Task: estimate the r²SCAN, against HSE06's band edges result for a Cd interstitial defect (Cdᵢ) in monoclinic Ba₆Ge₂O in P2₁/c.
Answer: defect's donor level, below the conduction-band bottom 0.33 eV and defect's deepest level, from the nearer band edge 0.02 eV

Q: What does r2SCAN give for the (102) surface plane of monoclinic AgCuSe₂ in P2₁/c?
A: The work function is 5.40 eV.

Q: What does RPBE give for tetragonal As₂CuGe in I-42d?
A: The adsorption energy of H by RPBE is -0.051 eV, the adsorption energy of CO by RPBE is -0.51 eV and the adsorption energy of H less that of CO by RPBE is 0.46 eV.

Q: What does HSE06 give for Cu3VTe2Se2 in Cmm2?
A: The calculated least direct gap is 1.54 eV and the calculated band gap with spin-orbit coupling is 1.14 eV.

Task: estimate the r2SCAN result for monoclinic O₃RbTa in C2/m.
Answer: energy of formation -2.85 eV per atom

Q: What does r²SCAN+U give for olivine FeMgO₄Si?
A: The calculated least direct gap is 3.33 eV.

Q: What does the study of adsorption in HSE06+D4 (starting from r²SCAN's structures) give for the (11-20) surface plane of rhombohedral ordered Ga₀.₅Al₀.₅Sb in R3m?
A: The adsorption energy of CO by HSE06+D4 is -0.72 eV.

Q: What does r2SCAN give for monoclinic GeMnPa in C2/m?
A: The density is 11.05 g/cm³, the energy above competing phases is 43 meV/atom, the cohesive energy is 4.82 eV/atom and the states at Fermi level is 0.40 per eV per atom.

Q: What does r2SCAN give for a B interstitial defect (Bᵢ) in monoclinic MgSi in P2₁/m?
A: The volume that one added B atom takes up is 10.6 Å³ and the change of the cell's net moment with one B atom added is 0.00 μB.

Experimentally, GaO6Y3 (Cmc21) has a band gap of 5.49 eV (powder, UV-visible absorption).
Q: What does G0W0 from r²SCAN give for orthorhombic GaO₆Y₃ in Cmc2₁?
A: The calculated band gap by G0W0 is 6.06 eV.

Task: estimate the r2SCAN result for the (2-1-12) surface plane of trigonal GeO₆SrTe in P312.
Answer: ionization potential 6.66 eV

Q: What does r2SCAN give for monoclinic Co₄MnSn₆ in Cm?
A: The volume is 18.2 Å³ per atom.

Q: What does r²SCANh give for monoclinic As₁₆BiMg₇Zn₁₆ in C2/m?
A: The density is 5.61 g/cm³ and the energy above competing phases is 42 meV/atom.

Q: What does r2SCAN give for W2N3 in P63/mmc?
A: The volume is 11.5 Å³ per atom.

Task: estimate the r2SCAN result for triclinic BCo₁₄Pd₂Si₁₆ in P1 (ISPIN = 1).
Answer: volume 11.7 Å³ per atom

Task: estimate the HSE06 result for tetragonal ErO₄P in I4₁/amd (remark: 4f levels left out).
Answer: calculated least direct gap 8.10 eV and calculated band gap with spin-orbit coupling 8.09 eV